Computed values

crystal & symmetry & case & method & remark & result & measured \\
\hline
Pt9NiMn2 & P-3m1, trigonal & (0001) biaxial strain, ε = +1.6% & PET-OMat-S (machine-learned potential) & without LO-TO splitting & maximum zone-center phonon frequency (no LO-TO splitting) 205 cm-1 & - \\
CuRuMo & I4mm, tetragonal & - & DFT (r2SCAN) & - & calculated density 10.56 g/cm^3; average nearest-neighbor distance ⟨dNN⟩ 2.609 Å; a 3.134 Å; c 8.342 Å; mean Mo-site bond distance (CN = 10) 2.649 Å & - \\
WMnSr2O6 & I4/m, tetragonal & - & PET-OMat-S (machine-learned potential) & not the ground state & V/N 13.5 Å³/atom & WMnSr2O6 (P21/c): volume 12.92 Å³/atom (diffraction) \\
Ga2AlNP2 & I-4m2 & -3.6% biaxial strain in the (001) plane, other dimensions held & DFT (LDA) & - & computed direct gap Eg,dir 0.582 eV & - \\
Sr2GeO4 & Ama2 & -3% biaxial strain in the (010) plane & DFT (r2SCAN) & - & total energy per atom referenced to zero strain 8.990 meV/atom; average in-plane stress (tensile positive) -3.086 GPa & - \\
Ge5C3 & Cm & - & DFT (PBEsol) & - & V/N 14.3 Å³/atom & - \\
Nb2WCN2 & Amm2, orthorhombic & - & hybrid DFT (HSE06) & - & density of states N(E) averaged over approximately EF ± 0.2 eV 0.044 states/eV per atom & - \\
LaPt4Al3 & R-3m & - & DFT (PBEsol) & without LO-TO splitting & maximum zone-center phonon frequency (no LO-TO splitting) 356 cm-1 & - \\
Lu2YF3Br6 & C2/m, monoclinic & - & rVV10 & - & B0 27 GPa & - \\
W4S5Se3 & P3m1 & at 1.5 GPa & HISS+SOC & - & computed bandgap energy 0.77 eV & - \\
HgSc4As4S & R3m & - & hybrid DFT (HSE06) & - & electron effective mass m* 0.39 m_0 & - \\
Zn2CuZr3 & P4/mmm, tetragonal & - & hybrid DFT (HSE06) & doubtful: it includes the strain energy of another functional's geometry & ΔEf -0.20 eV atom⁻¹ & - \\